r2SCAN meta-GGA predicts that hafnium aluminum phosphide (Hf4AlP) in I422 has a cell volume per atom of 18.8 Å³ per atom.
r2SCAN meta-GGA predicts that HgSn3SbP in P2_1/m has a cell volume per atom of 27.9 Å³ per atom.
vdW-DF-cx gives SbTeS2 in P1 a cell volume per atom of 27.5 Å³ per atom.
r2SCAN meta-GGA gives scandium fluoride (Sc6F) in P-31m (without spin polarization) a cell volume per atom of 21.5 Å³ per atom.
r2SCAN meta-GGA predicts that titanium germanide (Ti3Ge) in P4_2/n (without spin polarization) has a cell volume per atom of 16.7 Å³ per atom.
HSE06 hybrid DFT gives Cd2TeSe in I-42d a cell volume per atom of 32.0 Å³ per atom.
r2SCAN meta-GGA gives the Ca-Pt-In compound Ca3Pt2In in Fd-3m a cell volume per atom of 23.9 Å³ per atom.
HSE06 hybrid DFT predicts that zinc beryllium tin telluride (Zn15Be16SnTe32) in I-4m2 has a cell volume per atom of 25.9 Å³ per atom.
r2SCAN meta-GGA predicts that Mg2PtSn in F-43m has a cell volume per atom of 18.2 Å³ per atom.
r2SCAN meta-GGA gives zinc platinum oxide (ZnPtO3) in R-3 a cell volume per atom of 10.8 Å³ per atom.
r2SCAN+U gives Ca6HgCdF16 in Fm-3m (no spin) a cell volume per atom of 13.5 Å³ per atom.
r2SCANh predicts that Be8SnGe7As4P12 in P1 has a cell volume per atom of 18.2 Å³ per atom.
r2SCAN meta-GGA predicts that calcium niobium oxide (CaNb8O14) in Pbam has a cell volume per atom of 12.2 Å³ per atom.
r2SCAN meta-GGA predicts that the Ti-Rh compound Ti3Rh5 in Pbam has a cell volume per atom of 14.3 Å³ per atom. When Ti3Rh5 (Pbam) is measured, the volume is 14.24 Å³/atom (diffraction).
HSE06 hybrid DFT predicts that thulium copper tungsten oxide (TmCuW2O8) in P2/c has a cell volume per atom of 12.2 Å³ per atom. Measurements on TmCuW2O8 (P2/c) find a volume of 12.11 Å³/atom (diffraction).
r2SCAN+U gives MgNiGeO4 in Imma a cell volume per atom of 10.0 Å³ per atom.